According to PET-OMAD-S (machine-learned potential), GaAlAsSb (Pmm2, orthorhombic) has a heat of formation of -0.22 eV atom⁻¹.
According to RPA@r2SCAN, ScZrRuRh (F-43m, cubic) has a heat of formation of -0.83 eV atom⁻¹.
According to PBEsol, Sr2MgAl (P4mm, tetragonal) has an atomic volume of 33.6 A^3/atom.
At the AM05 level, Sr2AuCoSi2 (P-4m2) (remark: not the ground state) shows a calculated band-gap energy of 0.00 eV.
At the GW (G0W0 from r2SCAN) level, MgCdO2 (R3m, rhombohedral) (at p = 2 GPa) shows a calculated min. direct gap of 2.263 eV.
At the LAK level, Co2HfGa (P4/mmm, tetragonal) (+3% (001) biaxial strain) shows a density of states within about 0.2 eV of the Fermi energy of 0.230 states/eV per atom, an average Fermi velocity of 4.904 10⁵ m/s, a spin polarisation in the vicinity of the Fermi level of 88.79 % and a maximum site-projected spin moment of 0.926 Bohr magnetons.
At the SevenNet-0 (machine-learned potential) level, CuGaSi2O6 (R32, rhombohedral) shows a bulk modulus B0 of 216 GPa.
According to PBEsol, Hf6PtAl2 (P-62m, hexagonal) has a heat of formation of -0.47 eV atom⁻¹.
According to r2SCAN, Fr4Ag3AuS4 (C2/m) has a heat of formation of -0.81 eV atom⁻¹.
At the HSEsol level, TaPd2P2 (P-3m1, trigonal) (remark: without LO-TO splitting) shows a maximum zone-center phonon frequency (no LO-TO splitting) of 359 cm-1.
According to DD-r2SCANH, YAgSSe (R-3m) has a calculated band-gap energy of 2.70 eV.
According to r2SCAN, Mn7Ir (I4/mmm, tetragonal) (remark: doubtful; without LO-TO splitting) has a maximum zone-center phonon frequency (no LO-TO splitting) of 251 cm-1.
At the evGW0@r2SCAN level, NaLi3B2F10 (C2/m, monoclinic) (-0.5% (001) biaxial strain) shows a calculated min. direct gap of 12.76 eV.
According to r2SCAN, BiRhCl6 (C2, monoclinic) has a calculated band-gap energy of 1.64 eV.
At the PBEsol level, MgIn2O4 (Cmcm, orthorhombic) shows a heat of formation of -1.84 eV atom⁻¹.
Experiment gives TiC (Fm-3m) a volume of 10.13 Å³/atom (diffraction). According to r2SCAN, rock-salt TiC has an atomic volume of 10.1 A^3/atom.
At the r2SCAN level, Ag2PbSeTe2 (Cmc21, orthorhombic) shows a heat of formation of -0.12 eV atom⁻¹.
According to PBEsol, TiNbCo6 (P4/mmm, tetragonal) has a minimum optical phonon frequency ω_min at the Γ point (imaginary modes negative) of 141.8 cm-1.
At the HSE06 level, BaAg2As4 (Fddd, orthorhombic) shows an atomic volume of 25.5 A^3/atom.
At the LDA level, Sn2Pb5Si (R3m, rhombohedral) shows a heat of formation of 0.31 eV atom⁻¹.
At the HSE06 level, YZnCuSi2 (I-4m2, tetragonal) shows a minimum optical phonon frequency ω_min at the Γ point (imaginary modes negative) of 67.46 cm-1.
According to mBEEF, SrAg2Te2 (P-3m1, trigonal) has a mh* (harmonic average over directions) of 0.256 mₑ.
At the PBEsol on HSE06 bands + SOC level, Si2GeSn (Fmm2) (at 3 GPa) shows an isotropically averaged hole mobility (T = 300 K) of 1151 cm² V⁻¹ s⁻¹.
According to HSE06, Al3GaO4 (C2, monoclinic) (remark: doubtful: it includes the strain energy of another functional's geometry) has a GaO–AlO mixing energy (Immm endmembers as reference) of -28.84 meV atom⁻¹.
According to r2SCAN, Pb2Cd2S3Te (Cm) (-0.8% uniaxial strain along [010]) (remark: doubtful: this method may have relaxed the cell to another structure than the given one) has a minimum optical phonon frequency ω_min at the Γ point (imaginary modes negative) of 15.29 cm-1.
At the HSE06 level, Cd3Pt4Al (I4/mmm, tetragonal) shows a density of states within about 0.2 eV of the Fermi energy of 0.199 states/eV per atom.
At the PBEsol level, AuGaS2 (R-3m, rhombohedral) shows a mh* (harmonic average over directions) of 0.532 mₑ, a Voigt–Reuss–Hill shear modulus of 23.33 GPa, a Hill-averaged Young's modulus of 63.82 GPa, an elastic constant C11 of 99.88 GPa and an elastic constant C12 of 39.79 GPa.
According to PBEsol, Ba4Li3AgP4 (Imm2) has an atomic volume of 24.7 A^3/atom.
At the HSE06 level, VMo2N3 (R32) shows an elastic constant C33 of 872.4 GPa, an elastic constant C44 of 192.8 GPa, a Poisson's ratio (Hill) of 0.253, an aggregate compressional wave velocity VP of 9.138 km/s, a polycrystalline transverse sound velocity of 5.255 km/s and a θD^el of 824.8 K.
At the r2SCAN+D3(BJ) level, AlSb (P63/mmc, hexagonal) (remark: doubtful: it includes the strain energy of another functional's geometry) shows a total energy per atom referenced to the zinc-blende (B3) structure of 249.8 meV atom⁻¹.
According to r2SCAN, Pb5Mg2S5Se2 (R3m, rhombohedral) has a mh* (harmonic average over directions) of 0.188 mₑ.
According to PET-OMat-S+D3(BJ) (machine-learned potential), Hg4SSeTe2 (I-42m) (+2.4% uniaxial strain along [110]) has an atomic volume of 31.5 A^3/atom.